{"formula": "ZrW₂MoN₄", "sg": "P2/m", "xc": "PBEsol", "atomic volume [Å³/atom]": 10}
{"formula": "MgZn₂Te₃", "sg": "Cm", "xc": "r²SCAN", "atomic volume [Å³/atom]": 30}
{"formula": "wurtzite CdS", "sg": "P63mc", "case": "-1% biaxial strain in the (10-10) plane", "xc": "PBEsol", "strain energy Es [meV atom⁻¹]": 1.435, "direction-averaged in-plane stress σip (positive for tension) [GPa]": -0.796}
{"formula": "Sn₂SiGe₃", "sg": "P3m1", "case": "(0001) in-plane biaxial strain of +0.75%", "xc": "PBEsol", "calculated band gap [eV]": 0.0}
{"formula": "CdHgSe₂", "sg": "P4̄m2", "case": "under 1 GPa", "xc": "B3LYP", "calculated band gap [eV]": 1.1}
{"formula": "silica", "sg": "P6₃22", "case": "(112̄0) in-plane biaxial strain of +0.75%", "xc": "PBE+D3", "effective mass of electrons [m_0]": 0.56, "measured": "SiO2 (amorphous): electron mass 0.5 m_e (film, tunnelling effective mass, thermally grown thin oxide, Fowler-Nordheim tunnelling)"}
{"formula": "CoNi₂Si₆", "sg": "Immm", "xc": "GFN1-xTB (tight binding)", "atomic volume [Å³/atom]": 14}
{"formula": "Mo₃O₅Se₄", "sg": "Amm2", "xc": "HSE06", "calculated band gap [eV]": 0.0}
{"formula": "dimanganese antimonide", "sg": "P6̄2m", "xc": "optB86b-vdW", "average DOS within approximately ±0.2 eV of the Fermi level [states/eV per atom]": 0.994, "spin polarization near the Fermi level [%]": -72.20, "maximum spin magnetic moment on a single atom [Bohr magnetons]": 3.040, "measured": "Mn2Sb (Cu2Sb type, P4/nmm): ordered moment 3.87 μB (for Mn, Mn II site)"}
{"formula": "Pt₃Pb₂TeS", "sg": "R3m", "case": "(0001) in-plane biaxial strain of -1.5%", "xc": "PBEsol", "average DOS within approximately ±0.2 eV of the Fermi level [states/eV per atom]": 0.298}
{"formula": "CdSnO₂", "sg": "P4mm", "xc": "CHGNet 0.3.0+D3(BJ) (machine-learned potential)", "softest optical mode frequency at q = 0 (negative if unstable) [1/cm]": 85.83}
{"formula": "GaAlO₃", "sg": "R32", "case": "[0001] axis strained uniaxially by +3.6%", "xc": "PBE", "atomic volume [Å³/atom]": 10}
{"formula": "MnWPAs", "sg": "P3m1", "xc": "PBE", "remark": "not the ground state", "calculated band gap [eV]": 0.0}
{"formula": "Hg₃Cd₃STe₅", "sg": "Pmmm", "case": "keeping the Pb₃Cd₃STe₅ lattice", "xc": "PBE", "calculated band gap [eV]": 0.0}
{"formula": "Heusler LuAu₂In", "xc": "PBEsol", "atomic volume [Å³/atom]": 20, "measured": "volume 19.84 Å³/atom (diffraction)"}
{"formula": "ZrWAl₆", "sg": "C2/m", "case": "(001) in-plane biaxial strain of +2%", "xc": "PBEsol", "atomic volume [Å³/atom]": 16}
{"formula": "PdAuSn6Bi2", "sg": "P2", "case": "+2.4% biaxial strain in the (100) plane, other dimensions held", "xc": "rev-vdW-DF2", "remark": "doubtful", "average DOS within approximately ±0.2 eV of the Fermi level [states/eV per atom]": 0.398}
{"formula": "Ag₃Au₃Sn₂", "sg": "R3m", "xc": "LAK", "calculated band gap [eV]": 0.0}
{"formula": "HfSn2GeO8", "sg": "Pm", "xc": "r²SCAN+rVV10", "remark": "without LO-TO splitting", "highest-frequency Γ mode without LO–TO splitting [1/cm]": 813}
{"formula": "InGaAlSb₃", "sg": "P3m1", "xc": "PBEsol", "K0 [GPa]": 48}
{"formula": "NiPS3", "sg": "C2/m", "case": "+3% biaxial strain in the (001) plane, other dimensions held", "xc": "vdW-DF-cx", "calculated band gap [eV]": 0.4, "measured": "unstrained NiPS3 (C2/m): band gap 1.6 eV"}
{"formula": "Ba₂ScVN₄", "sg": "P4mm", "xc": "PBE", "remark": "doubtful", "average DOS within approximately ±0.2 eV of the Fermi level [states/eV per atom]": 0.148}
{"formula": "PtPdGe₂", "sg": "P2₁/m", "xc": "PBEsol", "atomic volume [Å³/atom]": 16}
{"formula": "δ-titanium nitride", "xc": "LDA", "remark": "without LO-TO splitting", "highest-frequency Γ mode without LO–TO splitting [1/cm]": 552}
{"formula": "CoCu", "sg": "P6̄m2", "xc": "r²SCAN", "average DOS within approximately ±0.2 eV of the Fermi level [states/eV per atom]": 0.580, "mean Fermi velocity ⟨vF⟩ [10⁵ m/s]": 4.892, "spin polarization near the Fermi level [%]": -53.70, "maximum spin magnetic moment on a single atom [Bohr magnetons]": 1.982}
{"formula": "HfSi₂N₄", "sg": "P2₁/m", "xc": "HSE06@PBE", "calculated direct band gap [eV]": 3.608}
{"formula": "Ti₅Nb", "sg": "Pmmm", "case": "(010) in-plane biaxial strain of +2.4%", "xc": "PET-MAD-S 1.6 (machine-learned potential)", "atomic volume [Å³/atom]": 18}
{"formula": "Pb₂SnTiO₆", "sg": "R3m", "xc": "LAK", "hole effective mass mh* harmonically averaged over directions [m_0]": 0.903}
{"formula": "SiC₇", "sg": "P4̄3m", "case": "(001) in-plane biaxial strain of -1%", "xc": "non-SCC DFTB+LJ (tight binding)", "strain energy Es [meV atom⁻¹]": 3.567, "direction-averaged in-plane stress σip (positive for tension) [GPa]": -7.999}
{"formula": "Hg₅S₄Se", "sg": "I4̄m2", "xc": "Stillinger-Weber (force field)", "Voigt–Reuss–Hill shear modulus [GPa]": 22.94, "Young's modulus E in the Hill approximation [GPa]": 61.53, "C11 [GPa]": 98.28, "C12 [GPa]": 42.62, "C13 [GPa]": 53.14, "C33 [GPa]": 87.38}
{"formula": "AuInCr₄Te₈", "sg": "F4̄3m", "xc": "HSEsol", "maximum spin magnetic moment on a single atom [Bohr magnetons]": 3.199}
{"formula": "CsMgF3", "sg": "Pm-3m", "xc": "r²SCAN", "effective mass of electrons [m_0]": 0.44}